Formula	Symmetry	System	Theory	Remark	Result	observed
hexagonal close-packed Ru	-	-0.8% (0001) biaxial strain	DFT-HSE06	-	volume 13.1 Å³ per atom	unstrained Ru (P63/mmc): volume = 13.57 Å³/atom (diffraction)
Al₃As₃In₄Sb₄	Imm2, #44	-	PET-OMat-S (machine-learned potential)	without LO-TO splitting	highest zone-center phonon frequency 324 cm⁻¹	-
LiVPtHg	F-43m	-	DFT-PBEsol	-	theoretical smallest direct gap 0.536 eV	-
BNiTa	Cmcm, #63	at a pressure of 8 GPa	MACE-MPA-0 (machine-learned potential)	-	volume 10.8 Å³ per atom	-
MoP₂	Cmc2₁, #36	uniaxial strain ∥ [100]: -1.5%	r²SCAN+D3(BJ)	-	density of states within about 0.2 eV of the Fermi level 0.146 states/eV per atom; energy relative to the unstrained cell 2.932 meV/atom; uniaxial stress, positive in tension -4.424 GPa	-
GdPdBi	P4/nmm	-	DFT-PBEsol	-	density 9.960 g/cm³; mean distance to the nearest neighbour 2.935 Å	-
Cl₆Cs₂KV	Fm-3m, #225	-	AM05	doubtful: it includes the strain energy of another functional's geometry	formation energy -1.88 eV per atom	-
GaNiV	P6₃/mmc, #194	-	DFT-r2SCAN	-	volume 12.5 Å³ per atom	-
BaCu₂S₄Ti	I222, #23	-	N12	-	mean electron effective mass 0.93 electron masses	-
simple cubic BaBiO₃	-	at a pressure of 6 GPa	LAK	-	volume 16.4 Å³ per atom	BaBiO3 (C2/m) at ambient pressure: volume = 16.35 Å³/atom (diffraction)
MgO₈Zn₇	Cm, #8	-1.6% (100) biaxial strain	DFT-PBEsol	-	mean electron effective mass 0.17 electron masses	-
NbTa₂W₅	Cmmm, #65	-	DFT-r2SCAN	-	volume 16.5 Å³ per atom	-
PtRu₂Ti	P2₁/m, #11	-	DFT-HSE06	-	density of states within about 0.2 eV of the Fermi level 0.677 states/eV per atom	-
BaCaO₈Y₂	Cm, #8	-	SG4	-	density of states within about 0.4 eV of the Fermi level 0.843 states/eV per atom	-
Cl₂Fe	R-3m, #166	-	optB88-vdW	-	net magnetic moment 1.33 μB per atom	saturation moment per atom = 1.467 μB (single crystal, in a saturating field, 4.2 K, saturation magnetisation above the metamagnetic transition)
C₃₆H₂₂Br₃N₁₀	P-1, #2	at a pressure of 0.5 GPa	r²SCAN+D3(BJ)	-	lattice constant b 7.545 Å; lattice constant c 17.12 Å; density 1.725 g/cm³; mean distance to the nearest neighbour 1.196 Å; shortest distance from N to its first shell of neighbours 1.159 Å; longest distance from N to its first shell of neighbours 1.469 Å	C36H22Br3N10 (P-1): b = 7.747 Å (single crystal, 293 K, single-crystal X-ray diffraction, on the paper's own axes)
TaNiGa	Cmcm	-1% biaxial strain in the (010) plane	DFT-HSE06	-	density of states within about 0.2 eV of the Fermi level 0.254 states/eV per atom	-
Co3Ni5B8	Cm	-	PET-OMat-S (machine-learned potential)	without LO-TO splitting	highest zone-center phonon frequency 756 cm⁻¹	-
Br₂ClRb₃	P-3m1, #164	-	DFT-r2SCAN	-	bulk modulus 15 GPa	-
AsBeCaH	P3m1, #156	constrained to the CaBePH lattice	PBEsol+D3(BJ)	-	hole mass (harmonic mean over directions) 0.293 m_e	-
IrO₆RhSr	P312, #149	-	DFT (LDA)	-	density of states within about 0.4 eV of the Fermi level 0.733 states/eV per atom; spin polarisation near the Fermi level 7.00 %; largest spin moment on one atom 0.566 μB	-
AgAu₂In₂Pd	R3m, #160	-	PET-OMat-S (machine-learned potential)	without LO-TO splitting	highest zone-center phonon frequency 145 cm⁻¹	-
AgGe₂H₆K	Pm, #6	-	DFT-PBEsol	-	lowest optical phonon at the zone centre (negative if imaginary) 36.80 cm⁻¹; mean electronic relative permittivity 4.532; long-wavelength refractive index (mean over directions) 2.129	-
Ba₃C₃N₃Rh	P6₃/m, #176	at a pressure of 6 GPa	DFT-HSE06	-	theoretical smallest direct gap 1.778 eV	-
Si2GeC3	Cm	+0.8% biaxial strain in the (100) plane	DFT-HSE06	-	theoretical band gap 2.56 eV	-
Rh₂Si₂Y	I4/mmm, #139	-	DFT-PBEsol	-	formation energy -1.18 eV per atom	-
B₂GaIn₄P₇	Imm2, #44	+3% (010) biaxial strain	DFT-r2SCAN	-	median energy of the optical transitions 4.256 eV; energy relative to the unstrained cell 16.66 meV/atom; mean in-plane stress, positive in tension 4.300 GPa	-
AlCoFe	I4mm, #107	-	DFT-r2SCAN	-	net magnetic moment 1.26 μB per atom	-
Ge₃Te₄	R-3m, #166	at a pressure of 4 GPa	r²SCAN+rVV10	-	volume 25.3 Å³ per atom	-
SiC2N4	Pn-3m	+3.6% biaxial strain in the (111) plane	DFT-PBEsol	doubtful: two programs disagree under PBEsol	energy relative to the unstrained cell 4.695 meV/atom	-
Cs2CeBr6	P-3m1	-	SG4	doubtful	hole mass (harmonic mean over directions) 1.526 m_e	-
BaC₂NiO₆	R-3m, #166	-	DFT-r2SCAN	not the ground state	hole mass (harmonic mean over directions) 2.949 m_e; largest spin moment on one atom 1.741 μB	-